Computed values

formula	symmetry	case	functional	remark	result	measured
ordered ZnS0.75Te0.25	P-4m2	-	DD-r²SCANH	-	calculated widest gap near the Fermi level 2.575 eV; calculated gap between filled and empty levels 2.575 eV	-
zinc-blende beryllium sulphide	F-43m	Ge dopant on a S site (Ge_S), 1 of 27 replaced	r2SCAN	-	substitution energy 5.95 eV	-
Zr2Ni3CuGa2	P3m1	Sn dopant on a Ga site (Sn_Ga) (next to 3 Cu and 3 Ni), 1 of 8 replaced	HSE06	-	density of states within about 0.4 eV of the Fermi level 0.410 states/eV per atom	-
tetragonal zircon bismuth orthovanadate	I41/amd	(100) face, film 11.0 angstroms in thickness	PBEsol	-	ionization potential 7.44 eV	-
MnCu4S5	I-4	(100) face, film 12.1 angstroms in thickness	r2SCAN	-	density of states within about 0.2 eV of the Fermi level 0.613 states/eV per atom; spin polarisation near the Fermi level 30.11 %; largest spin moment on one atom 3.636 μB	-
AgAuSn2Sb2	P-4m2	-	MACE-MPA-0 (machine-learned potential)	-	elastic Debye temperature 73.52 K	-
palladium diselenide	Pa-3	W dopant on a Pd site (W_Pd), 1 of 8 replaced	r²SCAN+SOC	doubtful: it includes the strain energy of another functional's geometry	substitution energy 0.44 eV	-
Cu2VSeS3	Cm	-	r²SCAN+D3(BJ)	-	formation energy -0.58 eV/atom	-
AsSe2	C2/m	two-dimensional structure, 2-layer-thick film	optB88-vdW	-	calculated band gap 0.73 eV	-
LaTaSi3	P63/mmc	(11-20) face, film 6.2 angstroms in thickness	PBEsol	-	density of states within about 0.2 eV of the Fermi level 0.640 states/eV per atom	-
B2 TiRu	Pm-3m	Ag substituting for Ti, 1 in 16	r2SCAN	-	lattice constant a 3.070 Å; mean distance from the doped site to its 8 nearest neighbours 2.748 Å; change in volume per atom 0.267 %	-
InB3N4	P3m1	(11-20) surface, 5.5 Å film	PBEsol	doubtful: the cells may differ in a second way, such as a distortion that only some of them made, so their differences needn't come from the stated change	ionization potential 5.09 eV	-
delta-WN	P-6m2	Zn substituting for W, 1 in 18	HSE06	doubtful: it includes the strain energy of another functional's geometry	substitution energy -1.39 eV	-
Ni3Cu2Al3	P-1	-	HSE06	-	density of states within about 0.4 eV of the Fermi level 0.303 states/eV per atom	-
Hf2Ti2N3	P-1	neutral N vacancy (next to 3 Hf and 3 Ti), 35-atom cell	PBEsol	-	density of states within about 0.4 eV of the Fermi level 0.436 states/eV per atom	-
SrPdAuSi2	I-4m2	-	HSE06	doubtful: it includes the strain energy of another functional's geometry	formation energy -0.64 eV/atom	-
TiRuNiAl	F-43m	neutral Al on the Ru site (Al_Ru), 32 atoms per supercell	HSE06	-	density of states within about 0.4 eV of the Fermi level 0.510 states/eV per atom	-
Ta2WAl	P4/mmm	(110) surface, 9.4 Å film	r²SCAN+SOC	-	work function 4.96 eV	-
Si8P7N	Cm	-	vdW-DF2	-	formation energy -0.08 eV/atom	-
ordered Ba0.5Sr0.5F	R-3m	-	LDA	-	density of states within about 0.2 eV of the Fermi level 0.316 states/eV per atom; mean Fermi velocity 2.696 10⁵ m/s	-
iron monoboride	Cmcm	-	PBEsol	-	density of states within about 0.4 eV of the Fermi level 0.784 states/eV per atom; spin polarisation near the Fermi level -51.45 %; largest spin moment on one atom 1.176 μB	FeB (Pnma): ordered moment 1.1 μB (for Fe, 4 K, magnetisation)
Mn2GeI6	P-31m	two-dimensional structure, layer number N = 1	HSEsol	not the ground state	magnetic moment 1.11 μB/atom	-
ZnWN2	P63/mmc	-	PET-OMat-S (machine-learned potential)	-	lowest optical phonon at the zone centre (negative if imaginary) 27.39 cm⁻¹	-
MgVN2	R-3m	(11-20) face, film 7.2 angstroms in thickness	PBEsol	-	work function 3.59 eV	-
Pd8Au2Te	C2/m	(100) face, film 20.6 angstroms in thickness	HSE12s	-	work function 5.11 eV	-
NbIr	P4/mmm	Ag dopant on a Nb site (Ag_Nb), 1 of 16 replaced	r²SCAN+SOC	-	substitution energy 1.89 eV	-
MgAs2P2	P21/c	-	WC	-	volume 21.3 Å³/atom	-
chalcopyrite AGS	-	vanadium dopant on an Ag site, 1 of 8 replaced	PBEsol	doubtful: the moment doesn't fit the electron count, so bands are partly filled on this k-mesh	net spin moment of the cell 3.778 μB; largest spin moment on one atom 2.490 μB	-
Ca3Pt4Zn7	P-1	La dopant on a Ca site (La_Ca) (18-fold site), 1 of 6 replaced	PBEsol	-	substitution energy -0.70 eV	-
Ti4In	Immm	(010) face, film 7.8 angstroms in thickness	r2SCAN	-	work function 3.74 eV	-
Sr2CaGa2Ge2	Immm	-	r2SCAN	-	density of states within about 0.2 eV of the Fermi level 0.257 states/eV per atom	-
Sc8Fe2In3Ga3	I4/mmm	-	r2SCAN	-	density of states within about 0.4 eV of the Fermi level 0.474 states/eV per atom	-